{"formula": "LiNiGa6", "sg": "P4/mmm", "xc": "r²SCAN", "remark": "without LO-TO splitting", "highest phonon wavenumber at q = 0 (without LO–TO splitting) [1/cm]": 262}
{"formula": "GaFeLu₂C", "sg": "P4/mmm", "xc": "PBEsol", "remark": "without LO-TO splitting", "highest phonon wavenumber at q = 0 (without LO–TO splitting) [1/cm]": 780}
{"formula": "Pb2TiSnO6", "sg": "Fm-3m", "xc": "MACE-MPA-0 (machine-learned potential)", "remark": "without LO-TO splitting", "highest phonon wavenumber at q = 0 (without LO–TO splitting) [1/cm]": 746}
{"formula": "PbSi₆C₃Ge₄", "sg": "Imm2", "xc": "PET-OMAD-S (machine-learned potential)", "remark": "without LO-TO splitting", "highest phonon wavenumber at q = 0 (without LO–TO splitting) [1/cm]": 884}
{"formula": "PbAl₄", "sg": "P3̄m1", "xc": "MACE-MPA-0 (machine-learned potential)", "remark": "without LO-TO splitting", "highest phonon wavenumber at q = 0 (without LO–TO splitting) [1/cm]": 210}
{"formula": "Ni₃Fe₂Mn₂", "sg": "Imm2", "xc": "MACE-MPA-0 (machine-learned potential)", "remark": "without LO-TO splitting", "highest phonon wavenumber at q = 0 (without LO–TO splitting) [1/cm]": 238}
{"formula": "wurtzite ZnS", "sg": "P63mc", "case": "+3% biaxial strain in the (11-20) plane, other dimensions held", "xc": "CHGNet 0.3.0 (machine-learned potential)", "remark": "without LO-TO splitting", "highest phonon wavenumber at q = 0 (without LO–TO splitting) [1/cm]": 266, "measured": "unstrained ZnS (F-43m): highest zone-centre phonon 278 cm⁻¹ (at 16 K, by Raman scattering)"}
{"formula": "GaAlAsSb", "sg": "P2/m", "xc": "PBEsol", "remark": "without LO-TO splitting", "highest phonon wavenumber at q = 0 (without LO–TO splitting) [1/cm]": 364}